First-principles data

Crystal & Space group & Case & experimental value & Method & Remark & Electron affinity [eV] \\
\hline
KTaO3 (potassium tantalate) & C2/c & (110) surface plane, d_slab = 7.8 Å & - & HISS & - & 1.07 \\
RbNaS & P4/nmm & (100) surface, 11.6 Å film & - & HSE06 hybrid DFT & - & 1.50 \\
CsRb2MgBr5 & Immm & (100) surface plane, d_slab = 10.5 Å & - & DFT-LDA & - & 2.30 \\
Ba2Zn2PAsO & Cm & (010) surface plane, d_slab = 4.0 Å & - & r2SCAN meta-GGA & - & 2.29 \\
La2TaN3O & Immm & (100) surface plane, d_slab = 4.0 Å & - & DFT (PBEsol) & - & 1.81 \\
K3OBr & P4/mbm & (100) surface, 10.9 Å film & - & HSE06 hybrid DFT & - & 0.74 \\
TiSiC2 & P3m1 & (11-20) surface plane, d_slab = 4.9 Å & - & WC & - & 3.58 \\
PbSn4S5 & I4 & (100) surface plane, d_slab = 18.3 Å & - & HISS & - & 3.26 \\
InGaSe2 & Imm2 & 2D sheet, 2-layer & - & r2SCAN-L & - & 4.17 \\
Zn2SeTe & I-42d & (110) surface, 10.4 Å film & - & DFT (PBEsol) & - & 3.67 \\
CdTe & Pbca & (010) surface, 9.2 Å film & CdTe (F-43m): electron affinity 4.28 eV & HSE06 hybrid DFT & - & 3.53 \\
Sn4GeTe5 & I4 & (100) surface plane, d_slab = 14.7 Å & - & DFT (PBEsol) & - & 3.89 \\
Cd4HgS3Te2 & Cm & (010) surface plane, d_slab = 8.6 Å & - & HISS & - & 3.84 \\
Sn2S3 (tin sesquisulfide) & - & 2D sheet & - & HISS & - & 4.34 \\
Zr2N2O & I4/mmm & (101) surface plane, d_slab = 3.8 Å & - & DFT (PBEsol) & - & 2.24 \\
InAt3 & C2/m & 2D sheet, 1 ML & - & r2SCAN+SOC & - & 4.02 \\
AuHS & Aem2 & 2D sheet, 3-layer & - & r2SCAN meta-GGA & - & 2.63 \\
InSbO3 & R3m & (11-20) surface plane, d_slab = 11.9 Å & - & TASK & doubtful: the cells may differ in a second way, such as a distortion that only some of them made, so their differences needn't come from the stated change & 2.81 \\
Ga4AlSb5 & I-4 & (100) surface, 19.4 Å film & - & r2SCAN meta-GGA & - & 4.02 \\
CdPo (cadmium polonide) & F-43m & (110) surface plane, d_slab = 11.8 Å & - & DFT-LDA & - & 4.51 \\
HgS (mercury sulfide) & P42/mnm & (100) surface plane, d_slab = 14.3 Å & - & HSEsol+SOC & - & 5.07 \\
RbKAg2Te2 & P-3m1 & (11-20) surface plane, d_slab = 11.8 Å & - & r2SCAN meta-GGA & - & 2.83 \\
Sc2MnNiO6 & P21/c & (010) surface, 8.0 Å film & - & r2SCAN+rVV10 & not the ground state & 4.63 \\
Bi2Sb2STe5 & Cm & sheet, 2 layers & - & SCAN & - & 4.54 \\
Ba3GeO & Pnma & (001) surface plane, d_slab = 3.7 Å & - & r2SCAN+D3(BJ) & - & 1.98 \\
ZnO (zinc oxide) & R3m & (11-20) surface plane, d_slab = 9.7 Å & ZnO (P63mc): electron affinity 4.38 eV ((11-20) face) & GAM & - & 4.39 \\
FrSeO2F & P21/m & (010) surface plane, d_slab = 16.5 Å & - & rev-vdW-DF2 & - & 2.91 \\
Li2BaCaP2 & P-3m1 & (11-20) surface plane, d_slab = 6.6 Å & - & sX-LDA & - & 2.71 \\
HfSn3S5Se3 & Pm & 2D sheet, 2-layer & - & r2SCAN+D3(BJ) & doubtful & 5.68 \\
MgZn2Te3 & Cmc21 & (110) surface, 12.8 Å film & - & DFT (PBEsol) & - & 3.43 \\
KLiZnTe2 & C2/m & (100) surface plane, d_slab = 12.0 Å & - & optB86b-vdW & - & 2.86 \\
ScBi2AlO6 & P21/c & (010) surface plane, d_slab = 11.2 Å & - & HISS & - & 2.77 \\